rock-salt TiN (Fm-3m)
functional: PBEsol
average volume per atom: 9 A^3/atom
experimental value: volume 9.51 Å³/atom (diffraction)

Co1 Cu2 Pt1 (R3m)
functional: SevenNet-l3i5 (machine-learned potential)
G_VRH: 63.98 GPa
Young's modulus (Voigt–Reuss–Hill average): 171.4 GPa
single-crystal elastic constant C11: 309.5 GPa
single-crystal elastic constant C12: 149.1 GPa
single-crystal elastic constant C13: 98.16 GPa
single-crystal elastic constant C33: 296.4 GPa

Ba1 I2 Lu1 P1 (P-6m2), under 6 GPa pressure
functional: HSE06
theoretical band gap E_g: 1.1 eV

Al2 Rh1 (P4/mmm)
functional: r²SCAN
D(E) averaged from about 0.2 eV below to about 0.2 eV above E_F: 0.383 states/eV per atom
⟨v_F⟩: 7.625 10⁵ m/s

H1 Na2 (P-3m1)
functional: LDA
D(E) averaged from about 0.2 eV below to about 0.2 eV above E_F: 0.175 states/eV per atom
⟨v_F⟩: 7.628 10⁵ m/s

Bi1 K2 O6 Ta1 (Amm2)
functional: SevenNet-l3i5 (machine-learned potential)
average volume per atom: 14 A^3/atom

S2 Se1 Zn3 (P3m1), P3m1 ordering, 17% unlike pairs
functional: PBEsol+D3(BJ)
theoretical band gap E_g: 1.6 eV

Mn2Sb (P4/nmm), no spin
functional: WC
D(E) averaged from about 0.2 eV below to about 0.2 eV above E_F: 1.387 states/eV per atom

Hf1 S1 Se1 (P3m1)
functional: PBE+D3(BJ)
formation energy per atom: -1.5 eV atom⁻¹

B2 TiRu
functional: optB88-vdW
single-crystal elastic constant C44: 83.57 GPa
ν (Hill average): 0.293
longitudinal sound speed in the polycrystalline material: 6.524 km s⁻¹
transverse acoustic velocity v_T in polycrystalline form: 3.531 km s⁻¹
Debye temperature derived from elastic moduli: 479.5 K

ordered Zr₀.₇₅Ti₀.₂₅O₂ (P-4m2)
functional: optB88-vdW
theoretical lowest direct bandgap: 2.350 eV

Al9 Ir2 (P2₁/c), uniaxial strain ε = -3.6% along [001]
functional: PBE
average volume per atom: 16 A^3/atom
experimental value: unstrained Al9 Ir2 (P21/c): volume 16.23 Å³/atom (diffraction)

Ba1 Fe2 S4 (P6₃22), uniaxial strain ∥ [11-20]: +2%, transverse dimensions constant
functional: PBEsol
largest local spin magnetic moment μ_spin: 2.747 Bohr magnetons
strain energy per atom: 1.529 meV/atom
axial stress under uniaxial loading (tensile positive): 1.139 GPa

Na1 Sb1 Se1 Te1, freestanding sheet, +2.4% uniaxial strain along the shortest lattice vector, other dimensions fixed
functional: HSEsol
theoretical band gap E_g: 0.5 eV

NaCrP2O7 (P21)
functional: PBE+U
average volume per atom: 12 A^3/atom

Ba1 Cd2 P2 (P-3m1)
functional: PW91
theoretical lowest direct bandgap: 0.719 eV
experimental value: band gap 1.46 eV (powder, photoluminescence)

alpha-bismuth
functional: PBE+rVV10L
theoretical band gap E_g: 0.0 eV
experimental value: smallest direct gap 0.01 eV (0 K, L-point gap of a semimetal, indirect band overlap)

La2 O7 Ta1 Y1 (Cmmm)
functional: HSE06
theoretical band gap E_g: 4.6 eV

In3P2As (Imm2)
functional: PBEsol+D3
harmonic mean of the directional hole effective masses: 0.072 m_0
G_VRH: 29.18 GPa
Young's modulus (Voigt–Reuss–Hill average): 76.04 GPa
ν (Hill average): 0.303
Vickers hardness H_V from an empirical formula: 4.407 GPa

C1 N1 Nb2 (R-3m), uniaxial strain ∥ [0001]: +1.6%, transverse dimensions constant
functional: PBE
D(E) averaged from about 0.2 eV below to about 0.2 eV above E_F: 0.316 states/eV per atom
⟨v_F⟩: 7.167 10⁵ m/s
strain energy per atom: 4.314 meV/atom
axial stress under uniaxial loading (tensile positive): 7.559 GPa

C2 Hf1 Si1 (P3m1)
functional: LAK
theoretical band gap E_g: 1.2 eV

Al3 Y2 Zr3 (Amm2)
functional: SevenNet-0 (machine-learned potential)
B_0: 67 GPa

Be1 Br1 Cl1 (Ima2), uniaxial strain ε = -1% along [001]
functional: LDA
remark: doubtful
harmonic mean of the directional hole effective masses: 4.209 m_0

FeRu (P4/mmm), +0.5% uniaxial strain along [100]
functional: PBE+D2
remark: doubtful
D(E) averaged from about 0.2 eV below to about 0.2 eV above E_F: 1.334 states/eV per atom
⟨v_F⟩: 4.477 10⁵ m/s
strain energy per atom: 0.431 meV/atom
axial stress under uniaxial loading (tensile positive): 2.494 GPa